Calculated properties

Calculations on Ga4In2PSb5 (P3m1, No. 156) with PET-MAD-S 1.6 (machine-learned potential) (remark: without LO-TO splitting) yield a maximum zone-center phonon frequency (no LO-TO splitting) of 312 cm-1.
With rVV10, we obtain for PdPtIr2 (P4/mmm, No. 123) (remark: without LO-TO splitting) a maximum zone-center phonon frequency (no LO-TO splitting) of 194 cm-1.
Calculations on Sn3Ag2Ni2 (Amm2, No. 38) with DFT (PBEsol) (remark: without LO-TO splitting) yield a maximum zone-center phonon frequency (no LO-TO splitting) of 208 cm-1.
Calculations on Pb2KCs2Cl8 (P-1, No. 2) with PET-MAD-S 1.6 (machine-learned potential) (remark: without LO-TO splitting) yield a maximum zone-center phonon frequency (no LO-TO splitting) of 231 cm-1.
Calculations on Ba2CaNbO6 (C2/m) with SevenNet-0 (machine-learned potential) (remark: without LO-TO splitting) yield a maximum zone-center phonon frequency (no LO-TO splitting) of 688 cm-1.
Calculations on Al2Ga3InN6 (C222, No. 21) with DFT (PBEsol) (remark: without LO-TO splitting) yield a maximum zone-center phonon frequency (no LO-TO splitting) of 710 cm-1.
With rigid-ion Morse (force field), we obtain for phenacite-type Zn2GeO4 (-2% strain applied along the [0001] axis) (remark: without LO-TO splitting) a maximum zone-center phonon frequency (no LO-TO splitting) of 889 cm-1. Measurements on unstrained Zn2GeO4 (R-3) find a highest zone-centre phonon of 802 cm⁻¹ (micro-Raman).
Calculations on LiNGeO (R-3, No. 148) with MACE-MPA-0 (machine-learned potential) (remark: without LO-TO splitting) yield a maximum zone-center phonon frequency (no LO-TO splitting) of 757 cm-1.